crystal	symmetry	system	expt.	functional	remark	result
CrSi$_{2}$	P4/mmm, tetragonal	-	CrSi2 (P6222): Poisson's ratio = 0.16 (single crystal)	PBEsol	not the ground state	stiffness matrix element C13 125.0 GPa; stiffness matrix element C33 273.2 GPa; stiffness matrix element C44 117.7 GPa; ν$_{H}$ 0.275; v$_{L}$ (polycrystal) 7.776 km/s; aggregate shear-wave velocity V$_{S}$ 4.332 km/s
Al$_{4}$GaSb$_{5}$	I-4m2, tetragonal	-	-	PBEsol	-	stiffness matrix element C13 39.89 GPa; stiffness matrix element C33 80.36 GPa; stiffness matrix element C44 37.12 GPa; ν$_{H}$ 0.269; theoretical Vickers hardness (H$_{v}$, empirical model) 4.421 GPa; v$_{L}$ (polycrystal) 4.548 km/s
ZrInN$_{2}$	P4/mmm, tetragonal	on the lattice of YZrN2	-	r2SCAN	-	stiffness matrix element C13 118.4 GPa; stiffness matrix element C33 283.2 GPa; stiffness matrix element C44 49.88 GPa; ν$_{H}$ 0.309; v$_{L}$ (polycrystal) 5.969 km/s; aggregate shear-wave velocity V$_{S}$ 3.140 km/s
InTiSc$_{2}$	P4/mmm, tetragonal	-	-	HSE06	-	stiffness matrix element C13 72.53 GPa; stiffness matrix element C33 92.96 GPa; stiffness matrix element C44 89.17 GPa; ν$_{H}$ 0.275; v$_{L}$ (polycrystal) 5.256 km/s; aggregate shear-wave velocity V$_{S}$ 2.930 km/s
Eu2H3F	P-3m1	-	-	PBEsol	-	stiffness matrix element C13 35.70 GPa; stiffness matrix element C33 70.18 GPa; stiffness matrix element C44 31.94 GPa; largest on-site spin moment 6.610 μ_B; ν$_{H}$ 0.290; v$_{L}$ (polycrystal) 3.618 km/s
AlSc$_{4}$AgSe$_{8}$	P-42m, tetragonal	-	-	PBEsol	-	stiffness matrix element C13 21.04 GPa; stiffness matrix element C33 27.30 GPa; stiffness matrix element C44 2.31 GPa; ν$_{H}$ 0.418; v$_{L}$ (polycrystal) 2.684 km/s; aggregate shear-wave velocity V$_{S}$ 1.009 km/s
Cu$_{2}$Ni$_{5}$Cr	I4/mmm, tetragonal	-	-	r2SCAN	-	stiffness matrix element C13 158.0 GPa; stiffness matrix element C33 263.8 GPa; stiffness matrix element C44 133.3 GPa; largest on-site spin moment 2.393 μ_B; ν$_{H}$ 0.296; v$_{L}$ (polycrystal) 5.938 km/s
ScB$_{6}$As$_{7}$	R3, rhombohedral	-	-	PBEsol	-	stiffness matrix element C13 73.68 GPa; stiffness matrix element C33 245.5 GPa; stiffness matrix element C44 42.37 GPa; ν$_{H}$ 0.315; v$_{L}$ (polycrystal) 5.940 km/s; aggregate shear-wave velocity V$_{S}$ 3.086 km/s
SnAu$_{2}$Sb	P4/mmm, tetragonal	-	-	optB88-vdW	-	stiffness matrix element C13 34.31 GPa; stiffness matrix element C33 158.0 GPa; stiffness matrix element C44 0.67 GPa; ν$_{H}$ 0.416
SnCdBeO$_{4}$	I-4, tetragonal	-	-	PBEsol	-	stiffness matrix element C13 68.28 GPa; stiffness matrix element C33 84.04 GPa; stiffness matrix element C44 36.15 GPa; ν$_{H}$ 0.330; v$_{L}$ (polycrystal) 4.968 km/s; aggregate shear-wave velocity V$_{S}$ 2.502 km/s
NiCoBa$_{2}$Sb$_{2}$	P-6m2, hexagonal	-	-	PBEsol	-	stiffness matrix element C13 31.47 GPa; stiffness matrix element C33 80.02 GPa; stiffness matrix element C44 26.93 GPa; largest on-site spin moment 1.159 μ_B; ν$_{H}$ 0.317; v$_{L}$ (polycrystal) 3.652 km/s
Al$_{2}$ZnTa	I4/mmm, tetragonal	-	-	WC	-	stiffness matrix element C13 66.35 GPa; stiffness matrix element C33 265.6 GPa; stiffness matrix element C44 102.4 GPa; ν$_{H}$ 0.226; v$_{L}$ (polycrystal) 5.693 km/s; aggregate shear-wave velocity V$_{S}$ 3.386 km/s
BeCaNH	P3m1, trigonal	-	-	PBEsol	-	stiffness matrix element C13 50.55 GPa; stiffness matrix element C33 93.16 GPa; stiffness matrix element C44 81.64 GPa; ν$_{H}$ 0.236; v$_{L}$ (polycrystal) 7.819 km/s; aggregate shear-wave velocity V$_{S}$ 4.594 km/s
Al$_{2}$NiRu	P4/mmm, tetragonal	-	-	PBEsol	-	stiffness matrix element C13 126.1 GPa; stiffness matrix element C33 338.5 GPa; stiffness matrix element C44 116.2 GPa; ν$_{H}$ 0.262; v$_{L}$ (polycrystal) 6.900 km/s; aggregate shear-wave velocity V$_{S}$ 3.920 km/s
AlCdZr$_{2}$	P4/mmm, tetragonal	-	-	SOGGA	-	stiffness matrix element C13 84.51 GPa; stiffness matrix element C33 140.3 GPa; stiffness matrix element C44 85.34 GPa; ν$_{H}$ 0.306; v$_{L}$ (polycrystal) 4.928 km/s; aggregate shear-wave velocity V$_{S}$ 2.604 km/s
Pt$_{2}$Si	I4/mmm, tetragonal	-	-	PBEsol	-	stiffness matrix element C13 192.3 GPa; stiffness matrix element C33 260.1 GPa; stiffness matrix element C44 65.06 GPa; ν$_{H}$ 0.363; v$_{L}$ (polycrystal) 4.623 km/s; aggregate shear-wave velocity V$_{S}$ 2.142 km/s